{"compound": "cotunnite HfO2", "system": "+2% uniaxial strain along [010]", "method": "LDA (VWN)", "calculated direct gap Eg,dir [eV]": 3.542, "observed": "unstrained HfO2 (monoclinic, P21/c): smallest direct gap 5.61 eV (powder, 300 K, diffuse reflectance)"}
{"compound": "ZnMgO2", "space_group": "P3m1", "system": "+3% uniaxial strain along [11-20]", "method": "rSCAN", "calculated direct gap Eg,dir [eV]": 2.259, "observed": "ZnMgO2 (alloy, P63mc): band gap 4.5 eV (film)"}
{"compound": "K2S3", "space_group": "Cmc21", "system": "+0.8% uniaxial strain along [100]", "method": "evGW0@r²SCAN", "calculated direct gap Eg,dir [eV]": 3.505}
{"compound": "Li2C2N2TeSe", "space_group": "P3m1", "method": "SCAN0", "calculated direct gap Eg,dir [eV]": 4.895}